First-principles data

formula  symmetry  measured  functional  remark  calculated energy gap [eV]
ScCsCl2F2  P4/mmm, tetragonal  -  HSE06 hybrid DFT  -  6.2
BiTiGeO6  P-31c  -  HSE06 hybrid DFT  -  0.0
InSc2IO8  Cmmm, orthorhombic  -  r2SCAN meta-GGA  -  2.3
SnRuSe  P21/c  -  HSE06 hybrid DFT  -  0.0
BaPd2As2  P21/m  BaPd2As2 (P4/mmm): band gap 0 eV (a metal, no gap)  r2SCAN meta-GGA  -  0.0
NiCu2O2  C2/c, monoclinic  -  r2SCAN+U  -  0.9
C9H6AuClN3PS3  P-1, triclinic  -  HSE06 hybrid DFT  -  4.0
Ca2RbBr5  Immm, orthorhombic  -  HSE06 hybrid DFT  -  5.1
Ba4LaBi3O12  Im-3m  -  HSE06 hybrid DFT  -  0.0
NH4EuS2O8  P2_1/c, monoclinic  -  HSE06 hybrid DFT  -  2.8
Ca(SCN)2  C2/c  -  GW (G0W0@r2SCAN)  -  6.1
Pd2SrSbAs  I4/mmm, tetragonal  -  HSE06 hybrid DFT  -  0.0
SrSiN2  P2_1/c, monoclinic  band gap 4.2 eV (powder, diffuse reflectance)  GW (G0W0@r2SCAN)  -  4.6
PrSeF  P4/nmm, tetragonal  -  HSE06 hybrid DFT  4f levels left out  1.8
Fe4YGd3O12  Pm, monoclinic  -  HSE06 hybrid DFT  -  3.6
ZnAgY3  Cmcm, orthorhombic  -  r2SCAN meta-GGA  -  0.0
Tl3Re2OBr10  I4/mmm  -  HSE06 hybrid DFT  -  1.0
Sc2Pd4InSn  R-3m  -  r2SCAN meta-GGA  -  0.0
Zn2NI  Pnma, orthorhombic  -  HSE06 hybrid DFT  -  2.9
GaZr4GeC2  P-6m2, hexagonal  -  r2SCAN meta-GGA  -  0.0
silver zinc iodide  Pmn2_1, orthorhombic  -  HSE06 hybrid DFT  -  3.2
ThP2O6F2  P-3m1, trigonal  -  HSE06 hybrid DFT  -  6.9
Cs2CuScI6  Fm-3m  -  HSE06 hybrid DFT  -  2.8
TbAgCr2O8  I-4m2  -  HSE06 hybrid DFT  4f levels left out  2.4
Cr2EuNaO8  I-4, tetragonal  -  HSE06 hybrid DFT  -  2.6
W4Fe2C  Fd-3m  -  r2SCAN meta-GGA  -  0.0
K2ZnS2O8  P2_1/c, monoclinic  -  HSE06 hybrid DFT  -  6.7
C14H14CoN2O4  P-1  -  HSE06 hybrid DFT  -  2.9
UBa2Cs3S6  C2/m, monoclinic  -  HSE06 hybrid DFT  -  2.8
CsBiHgCl6  P312  -  HSE06 hybrid DFT  -  4.1
Ti4MnS8  C2/m, monoclinic  -  HSE06 hybrid DFT  -  0.0
Zn3NbTi2  P4/mmm, tetragonal  -  r2SCAN meta-GGA  -  0.0